First-principles data

Task: estimate the DFT (PBEsol) result for MgSe (P42/mnm) (+1.6% biaxial strain in the (100) plane).
Answer: cell volume per atom 26.9 A^3/atom

Q: What does DFT (PBEsol) give for Sr2ScTaO6 (R-3)?
A: The cell volume per atom is 12.9 A^3/atom.

Q: What does HISS give for CdRh2In (Fm-3m)?
A: The cell volume per atom is 16.0 A^3/atom.

Q: What does r2SCAN+SOC give for TaV4 (I4/m)?
A: The cell volume per atom is 14.3 A^3/atom.

Q: What does HSE06 hybrid DFT give for In2Ga3P2As3 (Imm2) (+1% biaxial strain parallel to (001))?
A: The cell volume per atom is 24.2 A^3/atom.

Task: estimate the HSE06 hybrid DFT result for SbAl3P4 (P3m1).
Answer: cell volume per atom 22.8 A^3/atom

Task: estimate the r2SCAN meta-GGA result for Ir2PtCuAl2 (C2).
Answer: cell volume per atom 13.8 A^3/atom

Q: What does HSE06+D3(BJ) give for Tl3Ga3S3Te2Se (P31m)?
A: The cell volume per atom is 26.3 A^3/atom.

Task: estimate the SevenNet-l3i5 (machine-learned potential) result for hexagonal CsMgCl3 (P63/mmc).
Answer: cell volume per atom 30.0 A^3/atom

Q: What does r2SCAN meta-GGA give for CaZrSb2 (Cm)?
A: The cell volume per atom is 28.7 A^3/atom.

Task: estimate the r2SCAN meta-GGA result for ScPt2Cd (Fmmm).
Answer: cell volume per atom 17.0 A^3/atom

Task: estimate the rMS-RPBEl result for Lu6AlGaN2 (Fm-3m) (remark: doubtful: the cell isn't fully relaxed).
Answer: cell volume per atom 19.8 A^3/atom

Q: What does rev-vdW-DF2 give for CaLaRu2Sn2 (P4mm) (+3% biaxial strain parallel to (001))?
A: The cell volume per atom is 25.9 A^3/atom.

Q: What does DFT (PBEsol) give for PdAuAg (I4mm)?
A: The cell volume per atom is 16.0 A^3/atom.

Q: What does r2SCAN meta-GGA give for Pt3RhCu2Al6 (I4mm) (-2% biaxial strain parallel to (001))?
A: The cell volume per atom is 13.6 A^3/atom.

Task: estimate the HSE06 hybrid DFT result for Li2RaSiSe4 (I-42m).
Answer: cell volume per atom 26.1 A^3/atom

Q: What does HISS give for Sn2Si3 (Imm2) (pressurized to 6 GPa)?
A: The cell volume per atom is 23.5 A^3/atom.

Q: What does r2SCAN meta-GGA give for RbIn2TlSe4 (P-6m2) (+1% biaxial strain parallel to (10-10))?
A: The cell volume per atom is 28.3 A^3/atom.

Task: estimate the DFT (PBEsol) result for TaAu5 (Cmmm).
Answer: cell volume per atom 17.1 A^3/atom

Q: What does DFT-LDA give for LaIrAl6 (P4/mmm)?
A: The cell volume per atom is 18.8 A^3/atom.

Task: estimate the r2SCAN+D3(BJ) result for Mg2Al2Te4Se (P-3m1).
Answer: cell volume per atom 28.3 A^3/atom

Q: What does HSE06 hybrid DFT give for Mg2OsRuO8 (P2)?
A: The cell volume per atom is 10.8 A^3/atom.

Task: estimate the PET-OMat-S (machine-learned potential) result for ScPtLi2 (P4/mmm) (pressurized to 10 GPa).
Answer: cell volume per atom 14.8 A^3/atom

Task: estimate the r2SCAN-L result for Mg2HfTiO6 (R3) (-1.5% uniaxial strain along [0001]).
Answer: cell volume per atom 10.6 A^3/atom

Task: estimate the MACE-MPA-0+D3(BJ) (machine-learned potential) result for Sn3GeS2Se6 (P3m1).
Answer: cell volume per atom 23.9 A^3/atom

Q: What does DFT-LDA give for SrCaS6 (P-4)?
A: The cell volume per atom is 19.6 A^3/atom.

Task: estimate the rVV10 result for H3S2 (P1).
Answer: cell volume per atom 14.8 A^3/atom

Task: estimate the DFT (PBEsol) result for BaSnSb2O8 (P-3m1).
Answer: cell volume per atom 17.8 A^3/atom

When unstrained AlSb (F-43m) is measured, the volume is 28.86 Å³/atom (diffraction).
Task: estimate the r2SCAN meta-GGA result for AlSb (P63/mmc) (-2% biaxial strain in the (0001) plane).
Answer: cell volume per atom 23.0 A^3/atom

Q: What does r2SCAN meta-GGA give for Ti3CuRh2 (P4/mmm)?
A: The cell volume per atom is 14.6 A^3/atom.

Task: estimate the HSE06 hybrid DFT result for PdPtAgGa (I4/mmm) (+2% biaxial strain in the (001) plane).
Answer: cell volume per atom 15.6 A^3/atom

Task: estimate the r2SCAN+rVV10 result for Ba2SrMn2O8 (R-3m) (-0.75% biaxial strain in the (0001) plane).
Answer: cell volume per atom 14.7 A^3/atom